hexagonal zirconium tungsten carbide ZrWC2 in P-6m2, #187 by WC -> DOS near EF (about ±0.2 eV) 0.646 states/eV per atom, average Fermi velocity 3.117 10⁵ m/s
zirconium oxide ZrO2, film with its surfaces parallel to the (010) planes, approximately 8 Å thick, with W on the outermost Zr sites by r2SCAN meta-GGA -> E_vac − E_VBM 5.87 eV
Zr2Co2In in P4/mbm, (100) surface, 7.1 Å film by DFT (PBEsol) -> average nearest-neighbor distance 2.565 Å, film thickness t from the outermost nuclear positions 5.601 Å, shortest interatomic distance 2.493 Å
stishovite (SiO2), neutral O vacancy (VO), 24-atom host supercell by DFT-LDA -> theoretical largest gap near EF 3.753 eV, theoretical HOMO-LUMO gap 3.753 eV; vs experimental value: undoped SiO2 (P42/mnm): optical gap = 8.75 eV (single crystal, 290 K, optical absorption threshold)
monoclinic Al6As2PSb3 (0 1 0) in Cm, #8, slab thickness = 6.2 Å by DFT (PBE) (remark: doubtful: it includes the strain energy of another functional's geometry) -> γ_surf 0.61 J/m^2
orthorhombic HgGeSe2 in Pmn2_1, #31 by PW91 (remark: doubtful: the k-points may have missed a band edge, or a crossing of bands) -> average electron effective mass 0.18 m0
triclinic aluminum indium gallium arsenide AlIn3Ga2As6 in P1, #1 by DFT (PBEsol) -> cell volume per atom 25.4 Å³/atom
1T-CrTe2, freestanding sheet, 4-layer by rev-vdW-DF2 -> DOS near EF (about ±0.2 eV) 0.555 states/eV per atom, spin polarization near the Fermi level 50.88 %, highest spin magnetic moment among all atomic sites 2.692 μ_B
tetragonal ordered Hf0.25Zr0.5Ti0.25O2 in P-42m, #111, neutral interstitial O (O_i), relative to the pure elements, supercell of 24 atoms by DFT (PBE) -> defect formation enthalpy ΔHf 2.05 eV
Mg-Sc-Al compound MgSc2Al, film with its surfaces parallel to the (110) planes, ≈7-Å-thick layer by DFT (PBE) (remark: doubtful: the cell isn't fully relaxed) -> DOS near EF (about ±0.2 eV) 0.987 states/eV per atom
2H-SiC (10-10), H-terminated 13.3 Å slab by DFT-LDA -> electron affinity (EA) 2.66 eV
hexagonal molybdenum boride MoB2 in P6_3/mmc, #194 by DFT (PBE) -> DOS near EF (about ±0.4 eV) 0.298 states/eV per atom
C14 SrMg2 in P63/mmc by DFT (PBEsol) -> ΔEf -0.11 eV/atom; vs experimental value: formation enthalpy = -21.3 kJ/mol (MgZn2 type (C14), 298 K)
Rb2CrF6 in Fm-3m by DFT (PBEsol) -> net spin moment 0.22 μB per atom
orthorhombic Nb-W compound NbW (1 0 0) in Cmmm, #65, slab thickness = 11.2 Å by WC -> work function 3.29 eV
cubic Ti (0 0 1) in Fm-3m, #225, slab thickness = 6.1 Å by revPBE -> work function 3.77 eV; vs experimental value: Ti (P63/mmc): work function = 4.3 eV (approximate value)
Mn2ZnAl in P4/mmm, (110) surface, 7.7 Å film by DFT (PBEsol) -> work function 4.44 eV
rhombohedral ordered Mg0.5Zn0.5Te (11-20) in R3m, #160, slab thickness = 11.0 Å by DFT (PBEsol) -> average nearest-neighbor distance 2.645 Å, film thickness t from the outermost nuclear positions 9.466 Å, shortest interatomic distance 2.577 Å
fergusonite YNbO4 in C2/c, #15 by DFT (PBEsol) -> lattice parameter a 6.994 Å, cell length b 10.90 Å, unit cell dimension c 5.055 Å, ρ_calc 5.637 g/cm³, average nearest-neighbor distance 1.952 Å, ∠(a, c) of the conventional cell 131.3 °; vs experimental value: a = 7.645, b = 10.999, c = 5.317 Å (structure refinement by Weitzel & Schröcke, on the paper's own axes), density = 5.57 g/cm³ (β-fergusonite, calculated from cell)
tetragonal Ni-Cu-Al compound NiCuAl2 in P4/mmm, #123 by PET-OMat-S (machine-learned potential) -> Hill-averaged shear modulus GH 55.81 GPa, modulus of elasticity (Hill average) 147.4 GPa, single-crystal elastic constant C11 170.0 GPa, single-crystal elastic constant C12 123.2 GPa, single-crystal elastic constant C13 121.1 GPa, single-crystal elastic constant C33 163.5 GPa
CuAlNCl in P3m1, (11-20) surface, 6.5 Å film by DFT (PBE) -> average nearest-neighbor distance 1.958 Å, film thickness t from the outermost nuclear positions 6.388 Å, shortest interatomic distance 1.777 Å
cubic Co (1 1 1) in Fd-3m, #227, slab thickness = 13.2 Å by MEAM (force field) -> γ_surf 1.86 J/m^2; vs experimental value: Co (Fm-3m): mean surface energy = 2.282 J/m² (high temperature, near melting point)
wurtzite InP in P6_3mc, #186, substitutional Si on the In site (SiIn), on 1 of 18 sublattice sites by DFT-LDA (remark: doubtful) -> substitution energy 0.80 eV
rhombohedral ordered PbS0.2Se0.4Te0.4 in R3m, #160 by DFT (PBEsol) -> lattice parameter a 4.382 Å, unit cell dimension c 53.62 Å, ρ_calc 8.278 g/cm³, average nearest-neighbor distance 3.062 Å, shortest interatomic distance 2.982 Å
orthorhombic Fe-Co compound Fe2Co (1 1 0) in Cmme, #67, slab thickness = 5.8 Å by DFT (PBE) -> γ_surf 2.54 J/m^2
rhombohedral BiFeO3 in R3c, Co substituting for Fe, 1 in 6 by HSE06 hybrid DFT (remark: doubtful) -> theoretical largest gap near EF 2.343 eV
TiO2-II in Pbcn, (100) surface, 9.1 Å film by r2SCAN meta-GGA -> electron affinity (EA) 5.26 eV; vs experimental value: TiO2 (phase not stated): electron affinity = 4 eV
monoclinic ordered Ge0.3Si0.7 in Cm, #8, substitutional As on the Si site (AsSi) (site 5 of 7), on 1 of 21 sublattice sites by MS2 (remark: doubtful: it includes the strain energy of another functional's geometry) -> substitution energy 0.71 eV
ordered Sb2Se2.5S0.5, freestanding sheet by HSE06@PBE -> E_vac − E_VBM 5.51 eV
monoclinic yttrium scandium niobium oxide Y2ScNbO7 (0 1 0) in Cm, #8, slab thickness = 14.4 Å by DFT (PBE) -> electron affinity (EA) 1.79 eV
monoclinic HfO2 (0 0 1), slab thickness = 5.2 Å by DFT (PBE) -> theoretical band-gap energy 4.37 eV; vs experimental value: bulk HfO2 (monoclinic, P21/c): band gap = 6.0 eV (approximate)
monoclinic ZnSnAsP in Cc, #9 by r2SCAN meta-GGA -> K0 68 GPa